Simulation summary

We ran rMS-RPBEl on CaTi2Ir2 (I4/mmm) (under 5 GPa pressure) and found that its atomic volume is 19 Å³ per atom.
When Na4BaP2 (R-3m) is calculated with DFT-PBEsol, the atomic volume is 25 Å³ per atom.
We ran CHGNet 0.3.0 (machine-learned potential) on TiSe2 (titanium diselenide) (P42/mnm) and found that its atomic volume is 23 Å³ per atom. When TiSe2 (P-3m1) is measured, the volume is 21.60 Å³/atom (diffraction).
When Mg5ZnO6 (P4/mmm) (under 1.5 GPa pressure) is calculated with DFT-r2SCAN, the atomic volume is 9 Å³ per atom.
When HfTi2V6Mn3 (Immm) is calculated with DFT-r2SCAN, the atomic volume is 14 Å³ per atom.
We ran SevenNet-0 (machine-learned potential) on Ag2CuSbO4 (P1) and found that its atomic volume is 15 Å³ per atom.
We ran HSE06+D3(BJ) on Sb3AsO4F4 (P1) (remark: doubtful: it relaxed to a cell whose proportions differ from the given one's by over 8%) and found that its atomic volume is 17 Å³ per atom.
When ScPt2Zn (I4/mmm) is calculated with DFT-r2SCAN, the atomic volume is 16 Å³ per atom.
When Mg2Hg2RhNi (C2) is calculated with OFR2, the atomic volume is 19 Å³ per atom.
When ordered Ba0.25Sr0.75O (Pm-3m) is calculated with DFT-r2SCAN, the atomic volume is 18 Å³ per atom.
When ZnSe (zinc selenide) (P3m1) is calculated with DFT-r2SCAN, the atomic volume is 23 Å³ per atom. Experiment gives ZnSe (F-43m) a volume of 22.55 Å³/atom (diffraction).
When SrYAg2 (P4/mmm) is calculated with DFT-PBEsol, the atomic volume is 26 Å³ per atom.
When Sb2SSe2 (C2/m) is calculated with rVV10, the atomic volume is 27 Å³ per atom.
When Cu3Ir4Ge2 (P-3m1) is calculated with MS-PBEl, the atomic volume is 13 Å³ per atom.
When GeSi6C (R3m) (+2.4% uniaxial strain along [1-100]) is calculated with PET-OMat-S (machine-learned potential), the atomic volume is 19 Å³ per atom.
We ran DFT-PBEsol on ordered Ge0.2Si0.8 (R-3m) and found that its atomic volume is 21 Å³ per atom.